Simulation summary

V-Co-Au compound V2Co2Au in No. 127, (100) face, 6.8 Å film by PBEsol -> magnetic moment per atom 0.3 Bohr magnetons per atom
KNbO3 in P4mm, Hf substituting for Nb, 1 in 6 by HSE06 (remark: doubtful: the moment doesn't fit the electron count, so bands are partly filled on this k-mesh) -> theoretical largest eigenvalue gap in the neighborhood of the Fermi level 3.145 eV, theoretical ε(lowest unoccupied) − ε(highest occupied) 0.000 eV, net spin magnetic moment per cell 0.500 μB, maximum local spin moment 0.058 μB
LaTaO4 (lanthanum tantalum oxide) in No. 36, (110) face, 7.6 Å film by HSE06 -> VBM depth below vacuum 6.6 eV
TaPdTe5 (tantalum palladium telluride) in No. 63 by HSE12 -> theoretical E_gap 0.0 eV; vs observed: band gap 0 eV (layered orthorhombic, metallic, no gap)
Ca-Cu compound Ca3Cu4 in No. 148, Au_Cu (site 1 of 3), 1 in 16 by PBEsol -> DOS within ~0.4 eV of E_F 0.458 states/eV per atom
Ca-Pd-Sn compound CaPd12Sn3 in No. 123, Sb_Sn (site 2 of 2), 1 in 6 by HSE06 -> energy of substitution 0.2 eV
Sr14CaMg in P4/mmm, neutral H interstitial, 32-atom cell by HSEsol -> DOS within ~0.4 eV of E_F 0.989 states/eV per atom
Rb2CaZn2S4 in C2/m, (010) surface, 7.9 Å film by mBEEF -> VBM depth below vacuum 4.6 eV